Simulation summary

| Crystal | Space group | Case | Theory | Remark | Result | measured |
|---|---|---|---|---|---|---|
| GeBi2Te4 | R-3m | -1% biaxial strain in the (0001) plane | LDA | doubtful | m_e* 0.11 mₑ | - |
| Mo2ReS5Se | - | sheet, -0.8% biaxial strain in its plane | LDA | doubtful | electronic density of states near the Fermi level (within about 0.2 eV) 0.564 states/eV per atom | - |
| MgTa2O6 | P42/mnm | - | GGA-PBE | - | volume 12 Å3/atom | volume 11.38 Å³/atom (diffraction) |
| CdZn3Te4 | P-43m | - | GGA-PBEsol | - | ΔE_f -0.4 eV atom⁻¹ | - |
| WO2 | - | 2D form | HSEsol | - | E_vac − E_VBM 7.1 eV | - |
| Zn4S2SeTe | P3m1 | - | PET-OMat-S (machine-learned potential) | - | incompressibility 56 GPa | - |
| NbVC2 | P4/mmm | on the lattice of TaNbC2 | r²SCAN | - | electronic density of states near the Fermi level (within about 0.2 eV) 0.578 states/eV per atom; Fermi-surface average of v_F 4.674 10⁵ m/s | - |
| InGaTe2 | - | sheet | HSE06@PBE | - | calculated minimum vertical band gap 2.069 eV | - |